Calculated properties

Crystal, Space group, Case, Functional, Remark, Calculated band-gap energy [eV], measured
zinc-blende BeSe, F-43m, -, r2SCAN0, -, 4.44, band gap = 4.0 eV
SrFe2As2 (Sr-122), I4/mmm, -, PBE0, -, 1.00, -
calcite CaCO3, R-3c, -, B3LYP, -, 7.33, -
erlichmanite (osmium disulfide), -, -, HSEsol, -, 1.02, "optical gap = 2.0 eV (300 K, direct)"
SrAl2O4 (strontium aluminate), P2_1, on the r2SCAN structure, CAM-B3LYP, -, 9.13, optical gap = 6.5 eV (onset of fundamental absorption in VUV spectra)
orthorhombic iron diselenide, -, -, r2SCAN+rVV10, -, 0.79, band gap = 0.9 eV
KNb3O8 (potassium triniobate), Cmcm, -, PBE+D3, -, 2.68, band gap = 3.7 eV (powder)
NiSO4 (nickel(II) sulfate), Cmcm, -, PBE, -, 1.22, -
n = 2 Ruddlesden–Popper O7Sr3Ti2, -, -, revTPSS, -, 2.03, band gap = 3.2 eV (layered perovskite)
GeMg2Se4, Pnma, on the r2SCAN structure, B3LYP, -, 2.80, "band gap = 2.02 eV (orthorhombic, single crystal)"
GaF3, R-3c, -, B3LYP, -, 7.39, band gap = 9.8 eV
Ba3GeS5, Pnma, on the r2SCAN+rVV10 structure, G0W0@HSE06, -, 4.03, "band gap = 3.0 eV (orthorhombic, single crystal)"
monoclinic diboron trisulfide, -, -, B3LYP, it relaxed far from the starting structure, 4.12, B2S3 (phase not stated): band gap = 3.7 eV
PbBrF (lead bromofluoride), P4/nmm, -, PBE, -, 2.75, -
SrMg3SiN4, I41/a, -, RPBE, -, 2.32, band gap = 3.9 eV (approximate)
KS8Sb5, Pc, on the r2SCAN+rVV10 structure, r2SCAN0, -, 3.00, optical gap = 1.82 eV (crystalline)